Computed values

RbGeCl3 (space group Amm2, no. 38) by HSE06 (remark: doubtful: two programs disagree under PBEsol) → computed smallest direct gap 1.953 eV; vs lab value: RbGeCl3 (P21/m): optical gap = 3.9 eV (powder, UV-visible absorption edge)
SO2 (space group Aea2, no. 41), [100] axis strained uniaxially by +0.8% by HSE06+D3 → computed band gap 4.53 eV
ordered Mg0.25Cd0.75S (space group R-3m, no. 166) by PBEsol → bulk modulus 83 GPa
Hf2WRu3Si3 (space group Amm2) by TPSS → density of states within about 0.2 eV of the Fermi level 0.564 states/eV per atom